Calculated properties

Compound	Space group	System	Method	Remark	Result	measured
B3As2Sb	P3m1, #156	(11-20) surface, 7.0 Å thick	HSEsol	-	E_vac − E_VBM 5.51 eV	-
zirconium hafnium oxide ZrHfO4	I-4m2, #119	Hf-site Bi (Bi_Hf), 1 in every 5 substituted	mBJ	-	calculated largest gap near EF 2.636 eV; calculated E_LUMO − E_HOMO 0.783 eV	-
LuTlAsCl	R3m	-	SevenNet-0+D3(BJ) (machine-learned potential)	-	volume per atom 27.4 Å3/atom	-
cubic elpasolite Rb2KCrF6	-	(110) surface, 9.5 Å thick	GGA-PBE	-	mean NN distance 2.189 Å; film thickness (nucleus to nucleus) 8.748 Å; separation of the closest pair of atoms 1.897 Å	-
C54-TiSi2	-	(001) surface, 6.4 Å thick	GGA-PBEsol	-	surface energy 2.16 J/m^2	-
Fe3Sn intermetallic	P63/mmc, #194	(0001) surface, 4.3 Å thick	GGA-PBEsol	-	surface energy 1.62 J/m^2	-
yttrium tantalum carbide YTaC2	R-3m, #166	C-site N (N_C), 1 in every 14 substituted	SevenNet-l3i5 (machine-learned potential)	-	ΔE_sub -1.85 eV	-
indium gallium sulfide InGaS2	P3m1, #156	-	PBE+D2	-	calculated bandgap 0.95 eV	-
Ga2TeSe	R3m, #160	sheet, 1-layer-thick film	GGA-PBE	-	orientationally averaged effective hole mass (harmonic average) 0.191 m₀	-
tin germanide SnGe3	P-4m2, #115	neutral Li interstitial (Li_i), 32-atom cell, Sn-rich growth conditions	GGA-PBE	-	E_f -0.19 eV	-
CoNi2Si6	Immm	Ge substituting for Si (next to 2 Co and 2 Ni), 16.7% Ge	r²SCAN	-	electronic density of states near the Fermi level (within about 0.4 eV) 0.171 states/eV per atom	-
Al2Cu intermetallic	P-3m1, #164	-	PET-OMat-S (machine-learned potential)	-	volume per atom 14.7 Å3/atom	Al2Cu (I4/mcm): volume = 14.96 Å³/atom (diffraction)
SnSi2O6	C2, #5	-	rigid-ion Morse (force field)	-	volume per atom 14.8 Å3/atom	-
hafnium tantalum oxide HfTa3O8	I4/mmm, #139	-	GGA-PBEsol	doubtful	electronic density of states near the Fermi level (within about 0.4 eV) 0.811 states/eV per atom	-
ilmenite-type MgGeO3	R-3	(10-11) surface, 8.2 Å film	GGA-PBEsol	-	mean NN distance 1.867 Å; film thickness (nucleus to nucleus) 7.784 Å; separation of the closest pair of atoms 1.755 Å	-
rhombohedral BN	-	-	LDA	-	conduction-band effective mass 0.49 m₀	-